crystal; symmetry; case; experimental value; method; remark; highest Γ-point phonon frequency [cm-1]
triclinic C8H6O4; #2; -; -; PET-OMAD-S+D3(BJ) (machine-learned potential); without LO-TO splitting; 3133
orthorhombic Sn5Ag3; #47; -; -; PET-MAD-S 1.6 (machine-learned potential); without LO-TO splitting; 118
orthorhombic NiZrSi3; #65; -; -; DFT (PBEsol); without LO-TO splitting; 512
orthorhombic Cu2Ca3O5; #71; -; -; SevenNet-l3i5 (machine-learned potential); without LO-TO splitting; 585
rhombohedral IrYH6; #166; -; -; PET-OMat-S (machine-learned potential); without LO-TO splitting; 2172
monoclinic Al3Ga2As5; #8; -; -; GFN1-xTB (tight binding); without LO-TO splitting; 343
tetragonal W2Zr3; #139; -; -; PET-MAD-S 1.6 (machine-learned potential); without LO-TO splitting; 187
trigonal Se; P3121; +3% uniaxial strain along [11-20]; unstrained Se (P3221): highest zone-centre phonon = 237 cm⁻¹ (Raman-active A1 mode); vdW-DF2; without LO-TO splitting; 192
urea phase IV (CH4N2O); -; at a pressure of 0.5 GPa; -; PET-MAD-S 1.6+D3(BJ) (machine-learned potential); "doubtful: it relaxed to a cell whose proportions differ from the given one's by over 8%; without LO-TO splitting"; 3606
tetragonal CaTeO4; #88; -; -; DFT (PBEsol); without LO-TO splitting; 752
CdBe7S5Se3; P3m1; -; -; SevenNet-0 (machine-learned potential); without LO-TO splitting; 603
CoAl2SO8; Cmmm; -; -; SevenNet-l3i5 (machine-learned potential); without LO-TO splitting; 824
tetragonal Co3Ag2; #139; -; -; PET-OMat-S (machine-learned potential); without LO-TO splitting; 216
rhombohedral Nb5C4N; #166; -; -; hybrid DFT (HSE06); without LO-TO splitting; 666
monoclinic Mn3TeO8; #3; -; -; SevenNet-l3i5 (machine-learned potential); without LO-TO splitting; 595
orthorhombic GaTi5; #65; -; -; DFT (PBEsol); without LO-TO splitting; 259
tetragonal Ta5Se4; #87; -; -; PET-OMAD-S (machine-learned potential); without LO-TO splitting; 237
tetragonal GaHg2AgTe4; #82; -; -; DFT (r2SCAN); without LO-TO splitting; 200
cubic IrZrLiSi; #216; -; -; MACE-MPA-0 (machine-learned potential); without LO-TO splitting; 463
trigonal TiCaAs2O8; #147; -; -; MACE-MPA-0 (machine-learned potential); "doubtful; without LO-TO splitting"; 914
In2TeSe; P-6m2; -; -; PET-OMat-S+D3(BJ) (machine-learned potential); without LO-TO splitting; 210
monoclinic Li8Se3SO16; #3; -; -; DFT (PBEsol); without LO-TO splitting; 1115
monoclinic In2Ag4Au3; #12; -; -; DFT (PBEsol); without LO-TO splitting; 146
trigonal Zn2Rh3As; #164; -; -; DFT (PBEsol); without LO-TO splitting; 236
rhombohedral Ni6Ti7; #166; -; -; MEAM (force field); without LO-TO splitting; 348
orthorhombic CuCo2Zr3; #65; -; -; EAM (force field); without LO-TO splitting; 249
MgHg6Te7; R3m; -; -; PET-OMAD-S (machine-learned potential); without LO-TO splitting; 247
orthorhombic Mg3SSeTe; #44; -; -; MACE-MPA-0 (machine-learned potential); without LO-TO splitting; 313
trigonal Ta2Li2Se3S; #156; -; -; PET-OMat-S (machine-learned potential); without LO-TO splitting; 352
orthorhombic Ga2Co; #70; -; -; MACE-MPA-0 (machine-learned potential); without LO-TO splitting; 275
monoclinic AlCu4Co2; #12; -; -; PET-OMat-S (machine-learned potential); without LO-TO splitting; 324
monoclinic C2H8IN; #12; at a pressure of 4.5 GPa; -; r2SCAN+D3(BJ); without LO-TO splitting; 3183